compound; symmetry; case; functional; calculated E_g [eV]; experiment
hexagonal La2O3; P-3m1; shear strain of +1.5% between the [1-100] and [0001] directions; DD-r²SCANH; 6.03; unstrained La2O3 (P-3m1): band gap 5.4 eV
ZnPd2Ag; Fm-3m; on the lattice of MgPd2Ag; HSE06; 0.00; -
Ag2HgSiSe2Te2; Pm; -3.6% uniaxial strain along [001]; M06-SX; 0.68; -
C22H12N2O2S; P-1; pressure: 1 GPa; r²SCAN+D3(BJ); 0.96; -
CoFe2Zn; P4mm; -; HSE06; 0.00; -
Mn6FeAlO2; Fm-3m; -; PBEsol+DMFT; 0.00; -
Y2ScAlO6; R-3; +0.8% axial strain in the [0001] direction; PBE0; 7.02; -
Hg4SSe2Te; P-4m2; -; revPBE0; 0.25; -
MgLi2SnS4; P-42m; -; HSE06; 2.99; -
C3Te2; Cmce; pressure: 2 GPa; HSE06+D3(BJ); 0.00; -
BiS2; C2/m; +0.8% axial strain in the [001] direction; LDA; 0.92; BiS2 (monoclinic high-pressure phase, C2/m): band gap 1.1 eV (powder, UV-Vis-NIR spectroscopy)
LiVIrAl; F-43m; on the lattice of LiTaIrAl; HSE06; 0.89; -